Computed values

According to PBE, the (10-10) surface of TiSiC2 (space group P63mc) (14.0 Å film) has a conduction band minimum below the vacuum level of 4.37 eV. At the PBE level, a sheet of GaSe shows a conduction band minimum below the vacuum level of 3.72 eV. At the PBEsol level, Ba4Cl3F5 (space group Pm) shows a bulk elastic modulus of 37 GPa. According to PET-OMat-S (machine-learned potential), MgNiTe4 (001) (space group P21/c) (10.0 Å film) has an E_surf of 0.19 J/m^2. At the PBE+D3(BJ) level, a neutral In-site vacancy (V(In)) in β-indium monoselenide (space group P63/mmc) (32-atom cell, Se-rich) shows a formation energy E_f of 1.49 eV. According to PET-MAD-S 1.6 (machine-learned potential), C40 tungsten disilicide (0001) (8.8 Å film) has an E_surf of 1.86 J/m^2. According to LDA, BaSnGe2 (space group Cmcm) (remark: doubtful) has a DOS at EF of 0.348 states/eV per atom. In experiments on ZnTe (P63mc), the band gap is 2.3 eV (nanostructure, micro-photoluminescence of single nanowires at room temperature). At the rev-vdW-DF2 level, wurtzite ZnTe (space group P63mc) shows a theoretical Eg of 1.01 eV.